How well do first-principles methods describe K2Mg2(SO4)3 (P213)?

### Thermal expansion at 300 K
| source | value | notes |
|---|---|---|
| r2SCAN, quasi-harmonic to first order | 13.2 10⁻⁶/K | calculated |
| r2SCAN | 14 10⁻⁶/K | calculated |
| expt. | 13 10⁻⁶/K | langbeinite, 298 K |

### Volume
| source | value | notes |
|---|---|---|
| HSE06 | 13.1 Å³/atom | calculated |
| r2SCAN | 12.87 Å³/atom | calculated |
| expt. | 12.84 Å³/atom | diffraction |

### Density
| source | value | notes |
|---|---|---|
| r2SCAN | 2.82 g/cm³ | calculated |
| HSE06 | 2.77 g/cm³ | calculated |
| expt. | 2.83 g/cm³ | langbeinite, 298 K |
| expt. | 2.8 g/cm³ | langbeinite |
| expt. | 2.824 g/cm³ | langbeinite, from X-ray cell |